Computed values

* Sn3SiO8 in Immm: HSE06@PBE calculated Eg 3.54 eV
* titanium monoaluminide, (110)-oriented film, approximately 8 Å thick, {100} in cubic notation: PBE a 3.996 angstrom, lattice constant b 4.066 angstrom, average nearest-neighbour interatomic distance 2.780 angstrom, out-of-plane distance between the outermost atoms 5.942 angstrom
* Ni3Sn in Pmmn, (100) surface, 6.4 Å film: r²SCAN WF 4.79 eV
* In5GaP3As3 in P31m: r²SCAN harmonic mean of the directional hole effective masses 0.127 m_e, energy relative to the composition-weighted average of In2PAs and Ga2PAs in their P3m1 forms 13.49 meV per atom
* tetragonal cadmium monoxide (100) surface in P42/mnm, tetragonal, 9.2 Å thick film: PBE+D3 (remark: doubtful: it includes the strain energy of another functional's geometry) surface energy γ 0.81 J m⁻²; vs experiment: CdO (Fm-3m): mean surface energy 0.5 J/m² (rough surface enthalpy from heat of dissolution of powder, heat of solution calorimetry)
* tetragonal MnFe (110) surface in P4/mmm, tetragonal, 5.1 Å thick film: PBE (remark: doubtful) density of states within about 0.2 eV of the Fermi energy 2.376 states/eV per atom
* orthorhombic Ga3Al2P4As (100) surface in Imm2, orthorhombic, 3.9 Å thick film: PBE calculated minimum vertical band gap 2.019 eV
* tetragonal lanthanum orthovanadate (110) surface in I41/amd, tetragonal, 7.9 Å thick film: r²SCAN electron affinity (EA) 4.12 eV
* tetragonal ScGa2AlN4 in P-42m, tetragonal, point defect Si_Ga, sublattice concentration 1/8: PET-OMat-S+D3(BJ) (machine-learned potential) substitution energy -1.51 eV
* trigonal W2Mo (10-10) surface in P-3m1, trigonal, 11.5 Å thick film: LDA WF 4.58 eV
* monoclinic HfTiSi4 in C2/m, monoclinic: PBE (remark: doubtful: it includes the strain energy of another functional's geometry) formation enthalpy -0.55 eV atom⁻¹
* trigonal HgCdSTe in P3m1, trigonal: r²SCAN a 4.418 angstrom, cell length c 7.233 angstrom, ρ 6.420 g cm⁻³, average nearest-neighbour interatomic distance 2.629 angstrom, shortest interatomic distance 2.536 angstrom
* monoclinic Y2AlSi2 in C2/m, monoclinic, point defect V_Al⁰, vs. pure elements, 35 atoms/cell: MACE-MPA-0 (machine-learned potential) E_form 1.70 eV
* trigonal InGa2AsSb2 in P3m1, trigonal, point defect Sn_Sb (next to 1 Ga and 3 In), sublattice concentration 1/8: PBE density of states within about 0.4 eV of the Fermi energy 0.132 states/eV per atom
* BeTe in F-43m, (110) surface, 9.9 Å film: PBEsol average nearest-neighbour interatomic distance 2.391 angstrom, slab thickness between the outermost nuclei 8.258 angstrom, shortest interatomic distance 2.362 angstrom
* monoclinic Rb2N2O3S3 in Pm, monoclinic: PBEsol formation enthalpy -0.54 eV atom⁻¹
* orthorhombic ditantalum pentoxide (010) surface in Pmmn, orthorhombic, 6.5 Å thick film: PBEsol calculated minimum vertical band gap 2.896 eV; vs experiment: bulk Ta2O5 (Amm2): band gap 4.0 eV (powder, diffuse reflectance)
* trigonal CrTiZrN3 in P3m1, trigonal, point defect Ti_Zr⁰, vs. pure elements, 24 atoms/cell: AM05 (remark: doubtful: it includes the strain energy of another functional's geometry) E_form 0.20 eV
* orthorhombic TaGa2Ag in Fmmm, orthorhombic: PBE ρ 10.42 g cm⁻³, average nearest-neighbour interatomic distance 2.862 angstrom, average distance between Ga and its 12 nearest neighbours 2.892 angstrom, average distance between Ag and its 12 nearest neighbours 2.892 angstrom
* rhombohedral silver chromium disulfide (11-20) surface in R3m, rhombohedral, 5.2 Å thick film: vdW-DF-cx maximum atom-resolved spin moment 3.160 Bohr magnetons
* rhombohedral ScZnAlO4 (11-20) surface in R3m, rhombohedral, 8.0 Å thick film: HSE06 calculated minimum vertical band gap 4.857 eV
* trigonal In2SeS in P-3m1, trigonal, 2D slab, N = 2 layers: PBE+D3(BJ) energy of cleavage 0.31 J m⁻²
* Ta3CN2 in Ama2, (010) surface, 13.6 Å film: PBE average nearest-neighbour interatomic distance 2.065 angstrom, slab thickness between the outermost nuclei 12.64 angstrom, shortest interatomic distance 1.960 angstrom
* InAlO3 in R32: MACE-MPA-0 (machine-learned potential) shear modulus (VRH average) 86.37 GPa, VRH Young's modulus 224.4 GPa, elastic tensor component C11 331.6 GPa, elastic tensor component C12 156.4 GPa, elastic tensor component C13 109.4 GPa, elastic tensor component C33 277.4 GPa
* AlN in F-43m, (110) surface, 18.6 Å film: HSE06@PBE valence band maximum below the vacuum level 6.63 eV; vs experiment: AlN (P63mc): ionisation energy 9.5 eV (air-exposed epitaxial film, unchanged after sputter and anneal, synchrotron ARUPS)
* tetragonal lanthanum orthoniobate (001) surface in I41/a, tetragonal, 8.8 Å thick film: PBE valence band maximum below the vacuum level 6.91 eV
* A15 triniobium germanide, point defect As_Ge, sublattice concentration 1/8: r²SCAN (remark: doubtful: the average over energy may be far from the value at the Fermi level itself, and can even change the other way) density of states within about 0.4 eV of the Fermi energy 0.995 states/eV per atom
* orthorhombic Ta3As2P in Imm2, orthorhombic: PBEsol density of states within about 0.4 eV of the Fermi energy 0.191 states/eV per atom
* orthorhombic VTi3Si4 in Pmmm, orthorhombic, point defect Zr_Ti (site 3 of 3), sublattice concentration 1/12: PBEsol substitution energy 0.26 eV
* Au6Cu in R-3m: PET-MAD-S 1.6 (machine-learned potential) shear modulus (VRH average) 23.82 GPa, VRH Young's modulus 67.11 GPa, elastic tensor component C11 159.0 GPa, elastic tensor component C12 109.0 GPa, elastic tensor component C13 101.7 GPa, elastic tensor component C33 160.6 GPa
* tetragonal TiNbRu4Al2 in P4/mmm, tetragonal, point defect V_Al⁰ (site 1 of 2), vs. pure elements, 32 atoms/cell: PBEsol E_form 5.23 eV
* rhombohedral Cd2Hg2ZnTe5 (11-20) surface in R3m, rhombohedral, 4.6 Å thick film: PBE valence band maximum below the vacuum level 5.27 eV